DFT results

Compound; Space group; Case; observed; Functional; Result
3R-AlCuO2; -; +3% uniaxial deformation along [1-100], cell otherwise fixed; -; AM05; computed direct band gap 2.629 eV
H4Hg2N2BrCl; Pmm2, no. 25; (001) plane strained biaxially by +2.4%; -; DFT (PBEsol); computed direct band gap 2.419 eV
antiperovskite SnSr3O; -; [110]–[001] shear strain: +3%; -; SOGGA11-X; "computed direct band gap 1.446 eV; ΔE vs. the undeformed cell 3.402 meV per atom; shearing stress 1.332 GPa"
SiC; P3m1; -; "SiC (cubic, F-43m): smallest direct gap = 6.0 eV (300 K); SiC (phase not stated): hole mass = 1 m_e"; HSE06 hybrid DFT; "computed direct band gap 3.860 eV; hole effective mass (harmonic mean over directions) 0.533 m_e"
Os2Sb2TeS; P-1, no. 2; -3.6% [010] uniaxial strain; -; OFR2; computed direct band gap 0.850 eV
Hf2CN4; P-3m1, no. 164; (0001) plane strained biaxially by +1%; -; DFT (PBEsol); computed direct band gap 2.540 eV
LiH3NCl; P2_1, no. 4; -; -; DD-RSH-CAM; computed direct band gap 9.019 eV
PtCs2Br6; Fm-3m, no. 225; at the lattice parameters of Cs2NpBr6; unstrained PtCs2Br6 (Fm-3m): optical gap = 1.88 eV (powder); r2SCAN meta-GGA; computed direct band gap 1.776 eV